Simulation summary

With LDA, we obtain for potassium aluminum thallium telluride (K2AlTlTe4) (space group I-42m, no. 121) (remark: without LO-TO splitting) a top optical phonon of 290 cm-1. Calculations on LuTi2Ga4 intermetallic (space group I4/mmm, no. 139) (+3.6% uniaxial strain parallel to [001]) with rMS-RPBEl yield a density of states within about 0.2 eV of the Fermi level of 0.824 states/eV per atom, an energy relative to the unstrained cell of 10.96 meV/atom and a uniaxial stress, positive in tension of 4.731 GPa. Calculations on MgGa2Te4 (space group I-4) with WC yield an energy of formation of -0.44 eV/atom. Calculations on Bi3S3O2 (space group I4/mmm) (+2.4% biaxial strain in the (001) plane) with HSE06+D3(BJ) yield a lowest optical phonon at the zone centre (negative if imaginary) of -47.74 cm⁻¹. Calculations on Ba3HfZrTiO9 (space group P3m1) with PBEsol yield a mean electron mass of 0.62 m_e. Experimentally, CuScO2 (R-3m) has a volume of 12.75 Å³/atom (diffraction). Calculations on delafossite CuScO2 (space group R-3m, no. 166) with PET-OMat-S (machine-learned potential) yield a volume of 13.4 Å³/atom. With HSE06, we obtain for ordered ZnSe0.25S0.5Te0.25 (space group Cm, no. 8) (+1.2% uniaxial strain parallel to [100]) (remark: without LO-TO splitting) a top optical phonon of 290 cm-1. With r2SCAN+D3(BJ), we obtain for TiGeN2O (space group Cc) (remark: doubtful: it includes the strain energy of another functional's geometry) an energy of formation of -1.32 eV/atom. With revPBE0, we obtain for Cd4Zn2SeS3Te2 (space group C2, no. 5) (ε_biax = -4.5% in the (001) plane) (remark: without LO-TO splitting) a top optical phonon of 293 cm-1. With MACE-MPA-0 (machine-learned potential), we obtain for NiFe3 (space group Pmmm) (remark: doubtful: it relaxed to a cell whose proportions differ from the given one's by over 8%) a volume of 11.7 Å³/atom. Calculations on zinc aluminum telluride (ZnAl2Te4) (space group P-42m, no. 111) with B3LYP yield a calculated smallest direct gap of 2.703 eV. With PBEsol, we obtain for Pd6GeSi2 (space group P-6, no. 174) a bulk modulus of 191 GPa. With HSE06, we obtain for Al4SbP3 (space group P21) a calculated smallest direct gap of 1.143 eV. Calculations on MnFeNi4Cu2N2 (space group I4/mmm, no. 139) with HSE06 (remark: not the ground state; doubtful) yield an energy of mixing from MnNi2CuN and FeNi2CuN in the P4/mmm structure of -0.923 meV/atom. As measured, FeSe2 (Pnnm) at ambient pressure has a volume of 16.48 Å³/atom (50 K, diffraction). Calculations on ferroselite (FeSe2) (under an applied pressure of 2 GPa) with PBEsol yield a volume of 15.7 Å³/atom. Calculations on cesium sodium iridium chloride (Cs2NaIrCl6) (space group P-3m1, no. 164) with PBEsol yield a hole mass (harmonic mean over directions) of 3.167 m_e, a shear modulus (Hill average) of 6.21 GPa, a Young's modulus (Hill average) of 15.09 GPa, an elastic constant C11 of 23.13 GPa and an elastic constant C12 of 6.69 GPa. Experimentally, AuGa2 (Fm-3m) has a volume of 18.57 Å³/atom (diffraction). Calculations on AuGa2 intermetallic (space group Ibam, no. 72) with r²SCAN yield a volume of 17.9 Å³/atom. Calculations on Na2InGaTe4 (space group I-4) (at 8 GPa) with PBEsol yield a volume of 26.2 Å³/atom. With PBEsol, we obtain for AcAgOSe (space group P4/nmm, no. 129) (ε_biax = +0.5% in the (110) plane) (remark: doubtful) a static permittivity of 20.2. Calculations on VRh3 intermetallic (space group Pm-3m, no. 221) (uniaxial ε_[111] = +1.5%, ε_⊥ = 0) with HSE06 yield a lowest optical phonon at the zone centre (negative if imaginary) of 89.43 cm⁻¹. With HSE06, we obtain for ZrRuNiIn (space group F-43m) a calculated band gap of 0.00 eV. With optB88-vdW, we obtain for Ni2PtMn intermetallic (space group P4/mmm, no. 123) an energy of formation of -0.21 eV/atom. With rev-vdW-DF2+U+SOC, we obtain for LuGeS (space group P4/nmm) a density of states within about 0.2 eV of the Fermi level of 0.307 states/eV per atom. With SG4, we obtain for Ti5Cu intermetallic (space group Cmmm, no. 65) a volume of 15.8 Å³/atom. Calculations on BaCaPF (space group P4/nmm, no. 129) with PBEsol yield an elastic constant C33 of 43.96 GPa, an elastic constant C44 of 12.20 GPa, a Poisson's ratio (Hill average) of 0.318, a longitudinal speed of sound in a polycrystal of 3.997 km/s, a transverse speed of sound in a polycrystal of 2.064 km/s and an elastic Debye temperature of 235.7 K. With PBEsol, we obtain for Ta4W3Al (space group Pmmm) (remark: without LO-TO splitting) a top optical phonon of 329 cm-1. As measured, unstrained C (Fd-3m) has a volume of 5.67 Å³/atom (303 K, diffraction). Calculations on diamond (C) (ε_biax = -1.2% in the (110) plane) with PET-OMAD-S (machine-learned potential) yield a volume of 5.5 Å³/atom. Calculations on SnSi2Ge3 (space group I-4m2, no. 119) (+1% uniaxial strain parallel to [001]) with r2SCAN-L yield a calculated smallest direct gap of 0.412 eV. With PBEsol, we obtain for PbSiGe2 (space group C2/m, no. 12) (uniaxial ε_[010] = +3%, ε_⊥ = 0) (remark: without LO-TO splitting) a top optical phonon of 354 cm-1. Calculations on magnesium cadmium phosphide (Mg2CdP2) (space group P3m1, no. 156) with PBEsol yield a calculated band gap of 0.72 eV. With optB88-vdW, we obtain for cesium lithium rhodium fluoride (Cs2LiRhF6) (space group P-3m1, no. 164) an energy of formation of -2.75 eV/atom. With HSE06+D3, we obtain for TiSb2O6F2 (space group P-3, no. 147) a calculated smallest direct gap of 4.636 eV.